DFT results

1. Li2IrGa (space group F-43m): PET-OMAD-S (machine-learned potential) E<sub>f</sub> -0.39 eV atom⁻¹
2. cesium cadmium tribromide (CsCdBr<sub>3</sub>) (space group Pm-3m), at the lattice parameters of CsPbBr<sub>3</sub>: PBEsol B<sub>0</sub> 9 GPa
3. ordered Hf<sub>0.375</sub>Ti<sub>0.625</sub>N (space group Pmmm), under uniaxial strain of +1.6% in the [100] direction, other dimensions fixed: PET-OMAD-S (machine-learned potential) E<sub>strain</sub> 4.401 meV per atom, applied uniaxial stress (σ > 0 for tension) 8.416 GPa
4. Tl2Ga2SeTe3 (space group Fmm2), -0.75% uniaxial strain along [100]: PBEsol cell parameter a 6.610 angstrom, lattice constant b 11.63 angstrom, lattice parameter c 11.78 angstrom, crystallographic density D<sub>x</sub> 7.404 g/cm3, average distance from each atom to its closest neighbor 2.741 angstrom, minimum first-shell distance around Tl 3.305 angstrom
5. Hg<sub>3</sub>STe<sub>2</sub> (space group P3m1), under uniaxial strain of +1.5% in the [0001] direction, other dimensions fixed: Stillinger-Weber (force field) E<sub>strain</sub> 1.589 meV per atom, applied uniaxial stress (σ > 0 for tension) 1.113 GPa
6. L12 HfIr<sub>3</sub>: r2SCAN V/N 15.3 A^3/atom; vs experiment: volume 15.13 Å³/atom (diffraction)
7. Ge<sub>2</sub>Bi<sub>2</sub>Te<sub>5</sub> (space group Cm): PBEsol theoretical energy band gap 0.30 eV
8. ordered Si<sub>0.5</sub>Ge<sub>0.5</sub> (space group P-6m2), -1% uniaxial deformation along [11-20]: GFN1-xTB (tight binding) E<sub>strain</sub> 0.797 meV per atom, applied uniaxial stress (σ > 0 for tension) -1.123 GPa
9. chalcopyrite CuGaSe2 (space group I-42d), +1% biaxial strain in the (001) plane: MACE-MPA-0+D3(BJ) (machine-learned potential) lowest zone-centre optic mode frequency (negative when imaginary) 60.98 cm⁻¹
10. Pb2SnTiS6 (space group Pmm2): rVV10 V/N 26.2 A^3/atom
11. PbFe<sub>2</sub>TiO<sub>6</sub> (lead iron titanium oxide) (space group R3), at the lattice parameters of PbFe<sub>2</sub>SnO<sub>6</sub>: PBE (remark: doubtful) electron effective mass m* 4.36 m_0
12. In<sub>2</sub>GeSiO<sub>7</sub> (space group Cm), ε<sub>biax</sub> = -2% in the (010) plane: PBEsol electron effective mass m* 0.30 m_0
13. In<sub>3</sub>Al<sub>3</sub>PAs<sub>5</sub> (space group P3m1): r2SCAN Debye characteristic temperature from elastic data 319.1 K
14. intermetallic LuIn<sub>3</sub> (space group Pm-3m): PBE crystallographic density D<sub>x</sub> 8.763 g/cm3, average distance from each atom to its closest neighbor 3.265 angstrom, cell parameter a 4.617 angstrom, average of the 12 shortest interatomic distances from the Lu site 3.265 angstrom; vs experiment: a = 4.553 Å (diffraction)
15. LiInBiCl (lithium indium bismuth chloride) (space group P-6m2): PBE E<sub>f</sub> -0.35 eV atom⁻¹
16. CoPdF<sub>4</sub> (cobalt palladium fluoride) (space group Cmmm), ε<sub>biax</sub> = +1% in the (001) plane: PBE near-Fermi-level density of states (DOS, window half-width ≈ 0.2 eV) 1.175 states/eV per atom, spin polarization near the Fermi level -56.40 %, largest on-site spin moment 2.588 Bohr magnetons, E<sub>strain</sub> 0.538 meV per atom, mean in-plane stress σ<sub>∥</sub> (positive = tensile) 1.004 GPa